Crystal & Symmetry & System & Method & Remark & Result & observed \\
\hline
beta-gallium(III) selenide & Cc & - & r²SCAN & - & bulk modulus B0 35 GPa & bulk modulus 51 GPa (powder, high-pressure X-ray diffraction) \\
Si₆Se & Pmma & - & r²SCAN+rVV10 & - & V/N 21.2 Å3/atom & - \\
Sn₁₆Ti₇TeO₄₈ & Cmmm & - & HSEsol & - & net magnetic moment μ 0.00 μB/atom & - \\
Mo3NiSi4 & R3 & - & r²SCAN & - & modulus of rigidity (G) 108 GPa; Young's modulus E 276 GPa & - \\
KHgF3 & R3c & - & r²SCAN & - & net magnetic moment μ 0.00 μB/atom & - \\
GeSi64 & P-43m & - & r²SCAN & - & E_form 0.07 eV/atom & - \\
Al₂H₆B₃C₃P₅O₂₀ & P2₁ & - & HSE & - & E_form -2.00 eV/atom & - \\
ZnNiLi₂Sb₂ & Pna2₁ & - & r²SCAN & - & modulus of rigidity (G) 22 GPa; Young's modulus E 59 GPa & - \\
MnNi3Al4 & R-3m & (01-18) surface & r²SCAN & - & E_surf 1.60 J m-2 & - \\
Pa₃TlO₈ & R3̄m & - & GGA-PBEsol & - & modulus of rigidity (G) 50 GPa; Young's modulus E 131 GPa & - \\
Mo₃MgB₈ & C2/m & - & r²SCAN & - & bulk modulus B0 264 GPa & - \\
Li4CaMg4 & I4/mmm & - & r²SCAN & - & V/N 23.2 Å3/atom & - \\
barium sulfate & Pnma & - & HSE & - & computed band gap 8.13 eV & - \\
La3Os & Pnma & - & r²SCAN & - & net magnetic moment μ 0.00 μB/atom & - \\
monocalcium aluminate & P2₁/m & - & an estimate of Ce³⁺'s light (r²SCAN+U ΔSCF and a learned potential's force constants, scaled to measurement) & - & estimated Ce³⁺ 5d→4f emission energy 3.14 eV & - \\
AlCoAcLaO₆(102) surface & P4/nmm & no spin & r²SCAN & may be polar & E_surf 2.14 J m-2 & - \\
HgK₂GeSe₄ & I4̄2m & - & r²SCAN+rVV10 & - & modulus of rigidity (G) 14 GPa; Young's modulus E 37 GPa & - \\
CsOH & Cmc21 & - & HSE & - & computed smallest direct gap 5.42 eV; bandgap calculated with spin–orbit coupling (SOC) 5.41 eV & - \\
Ir₄Si₃As₂Te₃ & Pc & - & r²SCAN+rVV10 & - & bulk modulus B0 156 GPa & - \\
AlCuPI & R3m & - & HSE06+D3 & - & E_form -0.38 eV/atom & - \\
Bi₂Al₅Ru₁₂Zr₉Cs₂ & P4̄m2 & - & GGA-PBEsol & - & net magnetic moment μ 0.00 μB/atom & - \\
InZnY₃CaSe₈(112̄0) surface & R3m & - & r²SCAN+rVV10 & - & E_surf 0.75 J m-2 & - \\
Bi₈Ag₇TlF₃₂ & P4/mmm & - & r²SCAN0 & - & net magnetic moment μ 0.00 μB/atom & - \\
BeSi3As2 & I-4m2 & - & r²SCAN & - & V/N 19.4 Å3/atom & - \\
InTaZr₂C₂(0001) surface & P6₃/mmc & - & r²SCAN & - & E_surf 1.78 J m-2 & - \\
LaAc2GaN3 & P21 & - & r²SCAN & - & V/N 20.0 Å3/atom & - \\
mercuric chloride & P4₂/mnm & - & r²SCAN+rVV10 & - & energy of the next band above the CBM at the same k-point, relative to the CBM 1.62 eV; minimum energy spacing between the highest and second-highest valence bands near the band edge 0.00 eV; minimum eigenvalue of the hole effective-mass tensor 0.67 m_e; highest hole effective mass in any crystal direction 1.22 m_e; absolute VBM offset between spin channels 0.00 eV; splitting between the top two valence bands at the VBM 0.00 eV & - \\
Nb₂Sc₆C₇ & Fm3̄m & - & r²SCANh & - & E_form -0.67 eV/atom & - \\
PtSbI & Pmmn & - & r²SCAN+D3 & - & V/N 29.5 Å3/atom & - \\
cadmium telluride & Pnnm & - & r²SCAN+rVV10 & - & volumetric mass density 5.87 g/cm³; E_coh 2.39 eV/atom & CdTe (F-43m): cohesive energy 96 kcal/mol (four-coordinate structure); CdTe (cubic, F-43m): density 5.87 g/cm³ (300 K) \\
V₂CdPbO₈ & C2/m & - & r²SCAN+U & - & E_form -1.89 eV/atom & - \\
Hf5Os6Ga2 & I4/mmm & - & r²SCAN & - & volumetric mass density 16.93 g/cm³; decomposition energy ΔEd (compound minus competing phases) -1 meV/atom; E_coh 7.29 eV/atom; DOS at the Fermi level 0.08 per eV per atom & - \\